Simulation summary

anti-Ruddlesden–Popper Ca4As2O in I4/mmm was studied in PBEsol, where its density equals 3.488 g/cm³, its mean distance to the nearest neighbour equals 2.551 Å, its lattice constant a equals 4.509 Å, its lattice constant c equals 15.28 Å and its mean distance from the Ca site to its first shell of neighbours equals 2.375 Å. In the lab, it shows a = 4.537 Å.
ZrTiO4 (zirconium titanate) in I-4m2 was studied in r2SCAN, where its density equals 4.354 g/cm³, its mean distance to the nearest neighbour equals 1.986 Å, its lattice constant a equals 3.900 Å, its lattice constant c equals 10.18 Å and its mean distance from the Zr site to its 6 nearest neighbours equals 2.081 Å. Measurements on ZrTiO4 (orthorhombic, Pbcn) find a density of 5.15 g/cm³ (theoretical density from unit cell).
Within r2SCAN, SrNiPdSn2 in P4/nmm is found to have a density of 7.336 g/cm³, a mean distance to the nearest neighbour of 2.795 Å, a lattice constant a of 4.535 Å, a lattice constant c of 10.79 Å and a mean distance from the Pd site to its 5 nearest neighbours of 2.727 Å.
Cu4Ag2Al9 in C2/m was studied in r2SCAN, where its density equals 5.377 g/cm³, its mean distance to the nearest neighbour equals 2.611 Å, its lattice constant a equals 4.729 Å, its lattice constant b equals 13.38 Å, its lattice constant c equals 6.973 Å and its β of the conventional cell equals 93.65 °.
YCu2Sc2Te2O4 in I4/mmm was studied in r²SCAN+D3(BJ), where its density equals 5.814 g/cm³, its mean distance to the nearest neighbour equals 2.279 Å, its lattice constant a equals 3.795 Å, its lattice constant c equals 24.80 Å and its mean distance from the Sc site to its 4 nearest neighbours equals 2.045 Å.
Within PBEsol, Nd2MnIr4As3 in P-4m2 is found to have a density of 12.72 g/cm³, a mean distance to the nearest neighbour of 2.580 Å, a lattice constant a of 4.136 Å, a lattice constant c of 10.21 Å and a mean distance from the Nd site to its 16 nearest neighbours of 3.223 Å.
C18Cl12 in C2/c was studied in r²SCAN+D3(BJ), where its density equals 1.919 g/cm³, its mean distance to the nearest neighbour equals 1.522 Å, its lattice constant a equals 26.86 Å, its lattice constant b equals 7.931 Å, its lattice constant c equals 10.44 Å and its β of the conventional cell equals 93.12 °.
PbLa2O4 in Cmcm was studied in HSE06, where its density equals 7.265 g/cm³, its mean distance to the nearest neighbour equals 2.380 Å, its lattice constant a equals 3.611 Å, its lattice constant b equals 11.89 Å, its lattice constant c equals 11.69 Å and its mean distance from the Pb site to its 2 nearest neighbours equals 2.355 Å.
Within PBEsol, ScTa3 in Fm-3m is found to have a density of 13.30 g/cm³, a mean distance to the nearest neighbour of 2.878 Å, a lattice constant a of 6.646 Å and a mean distance from the Sc site to its 8 nearest neighbours of 2.878 Å.
Within PBEsol, Na2LiSbS4 in C2 is found to have a density of 2.665 g/cm³, a mean distance to the nearest neighbour of 2.459 Å, a lattice constant a of 8.599 Å, a lattice constant b of 26.19 Å, a lattice constant c of 6.614 Å and a β of the conventional cell of 130.5 °.
V3SeS in Cmcm was studied in r²SCAN+D3(BJ), where its density equals 5.684 g/cm³, its mean distance to the nearest neighbour equals 2.418 Å, its lattice constant a equals 4.387 Å, its lattice constant b equals 15.98 Å, its lattice constant c equals 4.398 Å and its mean distance from the V site to its first shell of neighbours equals 2.563 Å.
Cu3Co4Ag in Cm was studied in PBEsol, where its density equals 9.566 g/cm³, its mean distance to the nearest neighbour equals 2.436 Å, its lattice constant a equals 9.310 Å, its lattice constant b equals 2.553 Å, its lattice constant c equals 8.763 Å and its β of the conventional cell equals 117.1 °.
Within HSE06, CsGeSbI6 in P-31c is found to have a density of 3.944 g/cm³, a mean distance to the nearest neighbour of 3.112 Å, a lattice constant a of 7.748 Å and a lattice constant c of 17.64 Å.
Within PBEsol, Os2BC in P-6m2 is found to have a density of 16.50 g/cm³, a mean distance to the nearest neighbour of 2.165 Å, a lattice constant a of 2.902 Å, a lattice constant c of 22.26 Å and a mean distance from the Os site to its 6 nearest neighbours of 2.178 Å.
Within r2SCAN, rock salt yttrium monotelluride in Fm-3m is found to have a density of 6.138 g/cm³, a mean distance to the nearest neighbour of 3.082 Å, a lattice constant a of 6.165 Å and a mean distance from the Te site to its 6 nearest neighbours of 3.082 Å. In experiments on it, a = 6.095 Å (NaCl type).
AgAu4SbSn2 in Pmm2 was studied in PBEsol, where its density equals 12.41 g/cm³, its mean distance to the nearest neighbour equals 2.781 Å, its lattice constant a equals 5.471 Å, its lattice constant b equals 6.628 Å, its lattice constant c equals 4.629 Å and its mean distance from the Sb site to its 12 nearest neighbours equals 3.188 Å.